Simulation summary

Calculations on cubic Laves phase Au2Na (at 5 GPa) with GGA-PBE (remark: doubtful) yield a N(E) within ~0.2 eV of E_F of 0.222 states/eV per atom.

With r²SCAN, we obtain for Li2O (Pn-3m) a lowest zone-center optical phonon frequency (negative if imaginary) of -94.29 cm⁻¹.

With GGA-PBE, we obtain for SbFeO3 (R3m) (-0.75% uniaxial strain along [0001]) a direction-averaged hole mass m_h (harmonic mean) of 1.660 m0, a highest spin moment of any atom of 3.731 μ_B, a strain energy of 0.279 meV per atom and a uniaxial normal stress (compression negative) of -0.760 GPa.

Measurements on unstrained LuTaO4 (P2/c) find a volume of 11.92 Å³/atom (diffraction). With GGA-PBEsol, we obtain for M'-type lutetium tantalate (+2% biaxial strain in the (001) plane) an average volume per atom of 12.1 Å^3/atom.

With GGA-PBE, we obtain for ordered Ta0.75Nb0.25C (R-3m) (+3% biaxial strain in the (0001) plane, other dimensions held) a N(E) within ~0.2 eV of E_F of 0.357 states/eV per atom.

With HSE, we obtain for indium gallium aluminum oxide (In2GaAlO6) (P-6m2) a calculated lowest direct band-gap energy E_dir of 3.530 eV.

Calculations on gold indium antimonide (Au3InSb) (P2/m) with PET-OMat-S (machine-learned potential) yield an average volume per atom of 23.0 Å^3/atom.

Calculations on SnGe3O8 (P2) (+2% uniaxial strain along [001]) with rigid-ion Morse (force field) yield an average volume per atom of 10.0 Å^3/atom.

With GGA-PBEsol, we obtain for OsSbS (P21/c) (+4.5% uniaxial strain along [100], other dimensions held) (remark: doubtful) a strain energy of 31.41 meV per atom.

Calculations on a two-dimensional structure of BiSbSTe2 with GGA-PBE (remark: doubtful) yield an IP of 5.00 eV.

With MACE-MPA-0 (machine-learned potential), we obtain for AgAsS2 (R-3m) (remark: without LO-TO splitting) a top zone-centre optical mode of 253 cm⁻¹.

Calculations on PbOS (P4/nmm) (on the lattice of MoOS) with r²SCAN yield a N(E) within ~0.2 eV of E_F of 0.487 states/eV per atom.